Simulation summary

formula  space group  system  theory  remark  highest-frequency Γ mode without LO–TO splitting [cm⁻¹]  expt.
LaPt4Pd  #216  -  PET-MAD-S 1.6 (machine-learned potential)  without LO-TO splitting  232  -
CaPd2Ag4  #139  -  GGA-PBEsol  without LO-TO splitting  229  -
KTlO2  #164  -  PET-MAD-S 1.6 (machine-learned potential)  without LO-TO splitting  427  -
Sr2Ag  #58  at p = 4 GPa  PET-OMat-S (machine-learned potential)  without LO-TO splitting  160  -
silver tetrathioarsenate (Ag3AsS4)  #121  -  r²SCAN  without LO-TO splitting  361  -
barium sulphate (BaSO4)  #141  -  GGA-PBEsol  without LO-TO splitting  1069  BaSO4 (Pnma): highest zone-centre phonon 1166 cm⁻¹ (295 K, Raman spectroscopy)
Zr2Sn3S4Se6  #156  -  PET-OMat-S+D3(BJ) (machine-learned potential)  without LO-TO splitting  326  -
barium metatantalate (BaTa2O6)  #123  -  GGA-PBEsol  without LO-TO splitting  878  -
Cs4BeP2  R-3m  -  GGA-PBEsol  without LO-TO splitting  850  -
AgInTe2O8  #12  -  HSE  without LO-TO splitting  875  -
caesium iodate (CsIO3)  #160  -  HSE  without LO-TO splitting  804  -
BaCu2P2  #129  -  HISS  without LO-TO splitting  267  -